{"formula": "orthorhombic ferroferric oxide (Fe3O4)", "sg": "Amm2", "case": "gallium dopant on an iron site (site 1 of 2), 1 in 18", "xc": "r2SCAN+rVV10", "remark": "doubtful: it includes the strain energy of another functional's geometry", "ΔE_sub [eV]": -0.56}
{"formula": "orthorhombic In7P4As2Sb", "sg": "Imm2", "case": "magnesium dopant on an indium site (site 6 of 7), 1 in 14", "xc": "r2SCAN", "lattice parameter along the a axis [Å]": 4.256, "lattice parameter b [Å]": 4.241, "unit-cell parameter c [Å]": 42.86, "average distance from the dopant site to its 4 nearest neighbors [Å]": 2.551, "lattice volume change on a per-atom basis [%]": -0.457}
{"formula": "MnAl", "case": "(100) film, about 8 Å thick (on the ordered crystal's own axes), with Ga for the outermost Al", "xc": "PBEsol", "work function [eV]": 4.71}
{"formula": "rhombohedral calcium ruthenium trioxide (CaRuO3)", "sg": "R-3c", "xc": "SevenNet-l3i5 (machine-learned potential)", "volume per atom [A^3/atom]": 11.9, "observed": "CaRuO3 (Pnma): volume 11.29 Å³/atom (diffraction)"}
{"formula": "hexagonal Sc3Ru2IrAl3(10-10) slab", "sg": "P-62m", "case": "5.9 Å film", "xc": "HSE06", "calculated band gap [eV]": 0.00}
{"formula": "monoclinic Al2SeSTe", "sg": "Cc", "xc": "PBEsol", "formation energy per atom [eV atom⁻¹]": -0.77}
{"formula": "tetragonal V3B2", "sg": "P4/mbm", "case": "indium dopant on a vanadium site (6-fold site), 1 in 18", "xc": "rVV10", "mean density of states in a window of roughly ±0.4 eV centred on E_F [states/eV per atom]": 0.460}
{"formula": "monoclinic Ta4V2Si5", "sg": "C2/c", "case": "arsenic dopant on a silicon site (next to 3 Si, 5 Ta and 2 V), 1 in 20", "xc": "LDA", "mean density of states in a window of roughly ±0.4 eV centred on E_F [states/eV per atom]": 0.566}
{"formula": "orthorhombic Ca2Ir3RhP4", "sg": "C222", "case": "tellurium dopant on a phosphorus site (site 1 of 3), 1 in 12", "xc": "v2-sregTM", "mean density of states in a window of roughly ±0.4 eV centred on E_F [states/eV per atom]": 0.475}
{"formula": "hexagonal Sc3Pd2Al4", "sg": "P-6", "xc": "MS-PBEl", "mean density of states in a window of roughly ±0.4 eV centred on E_F [states/eV per atom]": 0.410}
{"formula": "TaAt4", "sg": "C2/m", "case": "Nb substituting for Ta, 25% Nb", "xc": "HSE06+D3", "lattice parameter along the a axis [Å]": 13.83, "lattice parameter b [Å]": 7.861, "unit-cell parameter c [Å]": 9.698, "average distance from the dopant site to its 7 nearest neighbors [Å]": 2.934, "lattice volume change on a per-atom basis [%]": -0.359}
{"formula": "Li2WO4-IV", "sg": "C2/c", "case": "(001) surface, 12.5 Å film", "xc": "SevenNet-0+D3(BJ) (machine-learned potential)", "surface energy σ [J m⁻²]": 0.81}
{"formula": "monoclinic Rh7In3(1 1 0) slab", "sg": "C2/m", "case": "7.7 Å film", "xc": "PBEsol", "surface energy σ [J m⁻²]": 2.04}
{"formula": "hexagonal SrMg5", "sg": "P6/mmm", "xc": "SCAN", "mean density of states in a window of roughly ±0.4 eV centred on E_F [states/eV per atom]": 0.514}
{"formula": "monoclinic Mg2La3Ag", "sg": "C2/m", "case": "hafnium dopant on a lanthanum site (next to 4 Ag, 6 La and 4 Mg), 1 in 12", "xc": "TASK", "mean density of states in a window of roughly ±0.4 eV centred on E_F [states/eV per atom]": 0.829}
{"formula": "tetragonal cobalt digermanide (CoGe2)", "sg": "I4/mcm", "case": "(1 0 1) surface, 3.8 Å film", "xc": "HSE06", "remark": "doubtful: it includes the strain energy of another functional's geometry", "surface energy σ [J m⁻²]": 1.06}
{"formula": "monoclinic InGa6As7", "sg": "Cm", "case": "neutral gallium vacancy (site 5 of 6), 42-atom cell, from the pure elements", "xc": "r2SCAN+D4", "remark": "doubtful: it includes the strain energy of another functional's geometry", "formation energy [eV]": 3.79}
{"formula": "tetragonal Sr2Pd4Ge3Si", "sg": "P-4m2", "case": "neutral germanium on the palladium site (site 2 of 3), 30-atom cell, from the pure elements", "xc": "r2SCAN", "formation energy [eV]": 0.73}
{"formula": "MoI3", "sg": "Pmmn", "xc": "HSE06", "calculated maximum gap around the Fermi energy [eV]": 2.533, "calculated energy gap between occupied and unoccupied states [eV]": 2.533, "maximum local spin moment [μB]": 2.311}
{"formula": "hexagonal Cr3N", "sg": "P6322", "xc": "PET-OMat-S (machine-learned potential)", "volume per atom [A^3/atom]": 10.1}
{"formula": "monoclinic ScOF", "sg": "P21/c", "case": "(010) surface, 10.2 Å film", "xc": "LDA", "remark": "doubtful: it includes the strain energy of another functional's geometry", "surface energy σ [J m⁻²]": 2.23}
{"formula": "In7NP6", "sg": "Cm", "case": "Si substituting for P (site 3 of 3), 1 in 12", "xc": "PET-OMat-S (machine-learned potential)", "ΔE_sub [eV]": 1.58}
{"formula": "orthorhombic Hg3STe2(1 0 0) slab", "sg": "Imm2", "case": "4.5 Å film", "xc": "r2SCAN+D4", "calculated lowest direct bandgap [eV]": 1.578}
{"formula": "pyrochlore lutetium stannate", "xc": "r2SCAN", "median ħω of optical transitions [eV]": 9.636}
{"formula": "Na2AcSbTe4", "sg": "P2/m", "case": "Bi substituting for Te (next to 2 Ac, 3 Na and 1 Sb), 1 in 16", "xc": "r2SCAN+D3(BJ)-ATM", "ΔE_sub [eV]": 2.36}
{"formula": "orthorhombic BaCaGe", "sg": "Pnma", "xc": "r2SCAN", "lattice parameter along the a axis [Å]": 8.599, "lattice parameter b [Å]": 5.093, "unit-cell parameter c [Å]": 9.133}
{"formula": "trigonal ScPd2AgGa2", "sg": "P-3m1", "case": "neutral palladium on the gallium site, 36-atom cell", "xc": "r2SCAN", "average outward relaxation of the first-neighbor shell around the defect [Å]": -0.021, "max. displacement of host atoms [Å]": 0.270}
{"formula": "ε-indium monoselenide", "sg": "P-6m2", "case": "chromium dopant on an indium site (site 1 of 2), 6.25% Cr", "xc": "PBEsol+DMFT", "max. long-lived d moment (PM state) [μB]": 4.119, "largest instantaneous d-shell magnetic moment [μB]": 4.240}
{"formula": "GaAlNAs", "sg": "P2221", "xc": "PET-OMAD-S (machine-learned potential)", "θ_D from the mean sound velocity [K]": 433.4}
{"formula": "Cd2OS", "sg": "Cmc21", "case": "(110) surface, 3.5 Å film", "xc": "MS-B86bl", "calculated band gap [eV]": 2.13}
{"formula": "trigonal Ta2MoCo9", "sg": "P-3m1", "xc": "HSE06", "remark": "doubtful: it includes the strain energy of another functional's geometry", "formation energy per atom [eV atom⁻¹]": 0.36}
{"formula": "tetragonal ordered Ba0.8Ca0.2F2(1 0 1) slab", "sg": "I4/m", "case": "10.2 Å film", "xc": "HISS+SOC", "calculated band gap [eV]": 8.31}